Computed values

Formula	Symmetry	Case	Functional	Result	lab value
ordered Cd0.5Hg0.5Se0.25S0.25Te0.5	Pmm2	-2.25% equibiaxial strain in (010)	Stillinger-Weber (force field)	volume 29.2 Å³ per atom	-
Al5C6Zr	C2/m	-	PW91	density of states within about 0.4 eV of the Fermi level 0.526 states/eV per atom	-
AlAs3Ga2	Imm2	+2% strain applied along the [010] axis	B3LYP	theoretical band gap 1.87 eV	-
ordered In0.4Ga0.2Al0.4P	Cm	-1% equibiaxial strain in (010)	WC	theoretical band gap 1.52 eV	-
IrCoNiSi6	I4mm	+3% biaxial strain in the (001) plane	PBE	density of states within about 0.2 eV of the Fermi level 0.289 states/eV per atom; energy relative to the unstrained cell 10.66 meV/atom; mean in-plane stress, positive in tension 4.118 GPa	-
BiCl2CuSe	Cmcm	+1.6% equibiaxial strain in (001)	PET-MAD-S 1.6+D3(BJ) (machine-learned potential)	energy relative to the unstrained cell 1.789 meV/atom; mean in-plane stress, positive in tension 0.794 GPa	-
B2 RuZr	Pm-3m	-	PET-OMat-S (machine-learned potential)	energy of formation -0.65 eV per atom	formation enthalpy -137 kJ/mol, or -0.712 eV/atom (calorimetry)
GaIn2N4Y	Pm	-	rSCAN	volume 15.0 Å³ per atom	-